First-principles data

Within LAK, B substituting for C (BC) (site 7 of 7) in C₇GeSi₈ [Pm] (14.3% B) (remark: doubtful) is found to have a density of states within about 0.4 eV of the Fermi level of 0.038 states/eV per atom.
OZn [F4̄3m] was studied in TPSS, where its calculated smallest direct gap equals 0.644 eV. In experiments on it, the band gap is 3.27 eV (zinc blende).
Within LDA, a (111)-oriented surface of NiSi₂ [Fm3̄m] (6.2 Å film) is found to have a density of states at the Fermi level of 0.580 states/eV per atom.
In substituting for Sn (InSn) (site 2 of 2) in ordered Sn₀.₇₅Ge₀.₂₅O₂ [Immm] (1 in 6) was studied in r²SCAN+rVV10 (remark: doubtful: it includes the strain energy of another functional's geometry), where its substitution energy equals 2.7 eV.
Zn substituting for Cu (ZnCu) (4-fold site) in Cu₂Sb₂Sr [Cmme] (1 in 12) was studied in GGA-PBEsol, where its lattice constant a equals 6.412 Å, its lattice constant b equals 6.422 Å, its lattice constant c equals 10.67 Å, its mean distance from the doped site to its 4 nearest neighbours equals 2.707 Å and its change in volume per atom equals 0.599 %.
A neutral vacant Zn site (VZn) in ordered Mg₀.₇₅Zn₀.₂₅O [Pm3̄m] (32-atom cell) was studied in GGA-PBE, where its net spin moment of the cell equals 1.934 μB and its largest spin moment on one atom equals 0.134 μB.
Within GGA-PBE, Hf₂O₁₆Si₄SnZr [Immm] is found to have a lattice constant a of 6.393 Å, a lattice constant b of 6.568 Å and a lattice constant c of 11.89 Å.
ordered GaP₀.₅As₀.₅ [Pmn2₁] was studied in GGA-PBEsol, where its lattice constant a equals 3.925 Å, its lattice constant b equals 7.853 Å, its lattice constant c equals 5.534 Å, its density equals 4.777 g/cm³, its mean distance to the nearest neighbour equals 2.375 Å and its shortest distance between two atoms equals 2.354 Å.
Within LDA, Pt substituting for Ni (PtNi) (next to 4 Co, 4 Ni and 4 Pd) in Co₂Ni₂Pd [I4mm] (1 in 10) is found to have a density of states within about 0.4 eV of the Fermi level of 1.198 states/eV per atom, a spin polarisation near the Fermi level of -60.96 %, a net spin moment of the cell of 24.45 μB and a largest spin moment on one atom of 1.736 μB.
The (0001) surface of Ti [P6/mmm] (4.7 Å film) was studied in GGA-PBEsol (remark: doubtful: it includes the strain energy of another functional's geometry), where its surface energy equals 2.7 J/m². As measured, Ti (phase not stated) has a mean surface energy of 1.69 J/m² (at the melting point).
A 2D sheet of InS [P6₃/mmc] (3 layers) was studied in PBE+D3(BJ), where its ionization potential equals 6.0 eV.
P substituting for Si (PSi) (next to 1 Ge and 3 Si) in CGeSi₂ [R3m] (1 in 14) was studied in r²SCAN, where its lattice constant a equals 3.531 Å, its lattice constant c equals 17.53 Å, its mean distance from the doped site to its 4 nearest neighbours equals 2.279 Å and its change in volume per atom equals -0.590 %.
Within GGA-PBEsol, BaIr2P2 [I4/mmm] is found to have a volume of 19 Å³ per atom. In the lab, it shows a volume of 19.58 Å³/atom (diffraction).
Within GGA-PBE, In3AlN4 [Pm] is found to have a volume of 15 Å³ per atom.
CdZnCl2Br2 [Cm] was studied in LDA, where its formation energy equals -1.2 eV per atom.
AlGaN₄ScY [Pm] was studied in LDA, where its energy of mixing from ScGaAl2N4 and ScGaY2N4 in the Pm structure equals 10.80 meV/atom.
AlAsInSb [P3m1] was studied in GGA-PBE, where its calculated gap between filled and empty levels equals 0.047 eV.
Within RPBE, a (010)-oriented surface of As₄Ba₃Cd₂ [C2/m] (4.7 Å film) is found to have an ionization potential of 2.3 eV.
Within rev-vdW-DF2, a neutral W vacancy in a sheet of WSSe (36-atom cell) (remark: doubtful) is found to have an electron affinity of 4.8 eV.
A (101)-oriented surface of tetragonal F₂Sn (8.6 Å film) was studied in GGA-PBEsol, where its surface energy equals 0.1 J/m².
The (11-20) surface of In2AlAsSb2 [P3m1] (4.5 Å film) was studied in GGA-PBE, where its mean distance to the nearest neighbour equals 2.642 Å, its distance between the film's outermost nuclei equals 3.200 Å and its shortest distance between two atoms equals 2.430 Å.
The (110) surface of diamond cubic Si [Fd-3m] (7.7 Å film, hydrogen-capped) was studied in GGA-PBE, where its surface energy relative to the bulk and H2 molecules equals 0.140 J/m².
A neutral vacant Ge site (VGe) (next to 2 Ge and 2 Si) in ordered Ge₀.₇₅Si₀.₂₅ [P4̄m2] (32-atom cell, Ge-rich) was studied in GGA-PBEsol, where its formation energy equals 3.1 eV.
Within PBE+D3(BJ), a 2D sheet of InSSbTe₂ [R3m] (3 layers) is found to have a mean distance to the nearest neighbour of 2.851 Å, a height between the outermost atoms of 25.57 Å and a mean spacing of the layers of 9.394 Å.